Calculated properties

| Formula | Symmetry | Case | Method | Remark | Result | experiment |
|---|---|---|---|---|---|---|
| YTlTe₂ | R3̄m | - | PBEsol | - | average volume per atom 33 Å^3/atom | - |
| Sc2HfGa | P4/mmm | - | HSEsol | - | electronic density of states near the Fermi level (within about 0.2 eV) 0.657 states/eV per atom; mean carrier speed at the Fermi energy 3.963 10⁵ m/s; shear modulus (VRH average) 56.58 GPa; polycrystalline Young's modulus (Hill) 139.7 GPa; c11 161.1 GPa; c12 28.18 GPa | - |
| V4GePN2 | P-6m2 | - | HSE06 | - | average volume per atom 11 Å^3/atom | - |
| K₂PdS₃ | C2/m | - | PBEsol | doubtful | effective mass of electrons 2.38 m_0 | - |
| ordered MgSn₀.₅Si₀.₅P₂ | I4̄ | - | PBEsol | - | average volume per atom 23 Å^3/atom | - |
| BaSrMgB₂S₆ | Cm | (100) biaxial strain, ε = +2% | PBEsol | - | wavenumber of the lowest-lying optical phonon at the Brillouin zone centre (negative if imaginary) -63.16 1/cm; mean electronic dielectric constant ε_∞ 5.284; long-wavelength index of refraction (isotropic average) 2.299 | - |
| CaLa₂Cd₃ | P4/mmm | lattice parameters set to CaLa₂Zn₃ values | r²SCAN | - | mean nearest-neighbour distance 3.205 Å; average distance from the Cd site to its 8 nearest neighbors 3.230 Å | - |
| Hf3NbCN3 | Pmm2 | - | PBEsol+DMFT | - | largest paramagnetic-state d-shell local moment at long times 0.104 μ_B; maximum short-time (τ = 0) d-shell moment 1.635 μ_B; ratio of the quasiparticle effective mass to the band mass 1.047 | - |
| TaTiCN | Imm2 | - | LDA+SOC | - | electronic density of states near the Fermi level (within about 0.2 eV) 0.608 states/eV per atom; mean carrier speed at the Fermi energy 2.285 10⁵ m/s | - |
| Mo2WRu3Ni6 | C2/m | - | r²SCAN+SOC | - | average volume per atom 12 Å^3/atom | - |
| Bi₂WO₆ | Aea2 | - | GW (G0W0 from HSE06) | - | calculated smallest valence-to-conduction band gap at the same k-point 3.748 eV | - |
| Y₂Se₂Te | Immm | - | r²SCAN | - | ρ_calc 4.776 g/cm3; mean nearest-neighbour distance 2.892 Å; length of lattice vector a 4.246 Å; lattice parameter b 5.644 Å; unit-cell edge length c 13.45 Å; average distance from the Y site to its 6 nearest neighbors 2.924 Å | - |
| Na₂LiAg₃C₆ | R32 | uniaxial strain ∥ [112̄0]: +2.25% | PBEsol+D3 | - | E_strained − E_unstrained 0.331 meV atom⁻¹; uniaxial stress (+ tensile, − compressive) 0.288 GPa | - |
| ordered Hf₀.₈Zr₀.₂S₁.₈Te₀.₂ | P3m1 | uniaxial strain ∥ [112̄0]: +3% | r²SCAN+D3(BJ) | - | average volume per atom 24 Å^3/atom | - |
| Cd₃Sn₂SeTe₄ | I4mm | lattice parameters set to Pb₃Sn₂SeTe₄ values | TASK | doubtful: a control may not isolate what it is meant to, or may not be quite as described | electronic density of states near the Fermi level (within about 0.2 eV) 0.093 states/eV per atom | - |
| YMn₂Pb₂ | I4/mmm | - | BEEF-vdW | not the ground state | magnetic moment per atom 1.5 Bohr magnetons per atom | - |
| rock-salt HfC | Fm-3m | - | HISS+SOC | - | calculated electronic band gap 0.0 eV | - |
| LiAg₂AlF₆ | Fm3̄m | - | PBEsol | doubtful | hole conductivity effective mass (directional harmonic mean) 2.523 m_0 | - |
| Li₃NbO₄ | I4/mmm | external pressure of 6 GPa | r²SCAN | - | length of lattice vector a 4.071 Å; unit-cell edge length c 8.184 Å; ρ_calc 4.352 g/cm3; mean nearest-neighbour distance 1.988 Å; minimum first-shell coordination distance d_min of Nb 1.906 Å; longest Nb bond length in the first coordination shell 2.035 Å | - |
| CoPS | P2₁3 | - | HLE16 | - | optical birefringence (extraordinary minus ordinary) 0.000 | - |
| HfTiFe10 | C2/m | - | PBEsol | doubtful: it relaxed to a cell whose proportions differ from the given one's by over 8% | average volume per atom 12 Å^3/atom | - |
| LiHfRhPb | F4̄3m | - | r²SCAN | - | formation energy from the elements -0.6 eV/atom | - |
| Sb2Se2Te | R-3m | - | MACE-MPA-0+D3(BJ) (machine-learned potential) | - | average volume per atom 28 Å^3/atom | Sb2Se2Te (R3m): volume 28.79 Å³/atom (diffraction) |
| Be3ZnS3Te | R3m | - | PET-MAD-S 1.6 (machine-learned potential) | - | compression modulus 78 GPa | - |
| MgCd₂STe₂ | C2 | - | PET-OMat-S (machine-learned potential) | doubtful; without LO-TO splitting | top zone-centre optical mode 278 1/cm | - |
| NbCoMo₄ | Cmm2 | (001) biaxial strain, ε = +1.6% | HISS | - | electronic density of states near the Fermi level (within about 0.2 eV) 0.427 states/eV per atom; E_strained − E_unstrained 9.558 meV atom⁻¹; ⟨σ_∥⟩ (tension positive) 5.825 GPa | - |
| GaAl4N2As3 | R3m | +1.5% biaxial strain in the (0001) plane, other dimensions held | HSE06 | - | electronic density of states near the Fermi level (within about 0.2 eV) 0.026 states/eV per atom; E_strained − E_unstrained 5.276 meV atom⁻¹; ⟨σ_∥⟩ (tension positive) 3.128 GPa | - |
| Ti₂MoVN₄ | P3m1 | - | LDA | - | magnetic moment per atom 0.0 Bohr magnetons per atom | - |
| W₂CuCS₂ | P3m1 | lattice parameters set to Nb₂CuCS₂ values | HSE12s | - | electronic density of states near the Fermi level (within about 0.2 eV) 0.330 states/eV per atom | - |
| LaH₂I | P3̄m1 | under +5.4% shear between [112̄0] and [0001] | DD-r²SCANH | - | calculated smallest valence-to-conduction band gap at the same k-point 4.080 eV | - |
| ordered Mg₀.₂Cd₀.₆Hg₀.₂Se | R3m | - | PET-OMat-S+D3(BJ) (machine-learned potential) | - | c44 12.36 GPa; isotropic Poisson ratio (VRH) 0.368; polycrystalline longitudinal sound velocity 3.472 km s⁻¹; transverse elastic wave velocity in the polycrystal 1.586 km s⁻¹; θ_D from the mean sound velocity 174.7 K | - |
| Ca₃SeC₃ | Cmmm | - | HSE06 | - | calculated electronic band gap 1.0 eV | - |